HISS gives a Ge substitutional on Al (GeAl) (site 2 of 7) in Ni4Cu3Al7 intermetallic (space group Amm2, #38) (x_Ge = 14.3%) an average DOS within approximately ±0.4 eV of the Fermi level of 0.179 states/eV per atom. DFT-HSE06 predicts that a Bi2SbTe(10-10) slab (space group R-3m, #166) (film thickness 6.6 Å) has a calculated band gap of 0.0 eV. DFT-PBEsol gives a (110) slab of silver palladium oxide (Ag2PdO2) (space group C2/m, #12) (film thickness 8.5 Å) an E_surf of 1.4 J/m^2. DFT-PBEsol predicts that a Sn substitutional on Ga (SnGa) (site 2 of 5) in Ga5In2P4As3 (space group Cm, #8) (1 of 10 replaced) has a calculated largest Eg near the Fermi energy of 0.420 eV and a calculated electronic gap between occupied and empty levels of 0.000 eV. vdW-DF-cx gives a Fe substitutional on Ru (FeRu) in Sc3RuAl2 intermetallic (space group P4/mmm, #123) (1 of 4 replaced) (remark: doubtful: it includes the strain energy of another functional's geometry) an energy of substitution of 1.1 eV. r2SCAN+rVV10 gives a Ga substitutional on Co (GaCo) (next to 8 Fe and 4 Pt) in Fe6Co3Pt4Ni3 intermetallic (space group Cmmm, #65) (1 of 6 replaced) (remark: doubtful: it includes the strain energy of another functional's geometry) an energy of substitution of -0.8 eV. r2SCAN+SOC gives a neutral Hf-site vacancy (VHf) (next to 2 C and 2 N) in Hf8C2N3 (space group C2/m, #12) (pure-element reservoirs, 26-atom supercell) (remark: doubtful: it includes the strain energy of another functional's geometry) an E_f of 4.8 eV. DFT-HSE06 predicts that a S substitutional on Se (SSe) in Sr5Se4Te (space group I4/m, #87) (1 of 16 replaced) has a cell parameter a of 10.03 angstrom, a c-axis length of 6.364 angstrom, an average distance from the dopant site to its 6 nearest neighbors of 3.105 angstrom and a ΔV_atom/V_atom of -0.526 %. PBEsol+DMFT predicts that a (010) slab of RuAl2 intermetallic (space group Fddd, #70) (film thickness 6.0 Å) has a largest long-lived d-shell local moment in the paramagnetic state of 0.113 μ_B, a largest instantaneous d-shell moment m_inst of 1.431 μ_B and a quasiparticle mass renormalization of 1.104. DFT-PBEsol gives TaV3Ir2Co4 intermetallic (space group Amm2, #38) a volume per atom of 12 A^3/atom. MACE-MPA-0 (machine-learned potential) predicts that Ni7Ca3SiGe (space group R3m, #160) has a polycrystalline shear wave velocity of 2.733 km s⁻¹ and a Debye temperature from elastic constants of 365.9 K. vdW-DF3-opt2 gives a (11-20) slab of BaPtZnIn intermetallic (space group R3m, #160) (film thickness 4.5 Å) an average DOS within approximately ±0.2 eV of the Fermi level of 0.758 states/eV per atom. DFT-HSE06 predicts that Pd8AgZn2 intermetallic (space group Immm, #71) has an average DOS within approximately ±0.4 eV of the Fermi level of 0.574 states/eV per atom. DFT-PBEsol gives the (11-20) surface of CdZn3S4 (space group R3m) (5.8 Å film) a calculated band gap of 2.3 eV. In the lab, Cd0.25Zn0.75S (alloy, P63mc) shows a band gap of 3.2 eV (film, optical absorption). rVV10 predicts that a two-dimensional structure of zirconium tritelluride (space group P2_1/m, #11) (3-layer) has an average DOS within approximately ±0.2 eV of the Fermi level of 0.327 states/eV per atom. DFT-r2SCAN gives Pt4AuZn3 intermetallic (space group Fmmm, #69) a calculated band gap of 0.0 eV.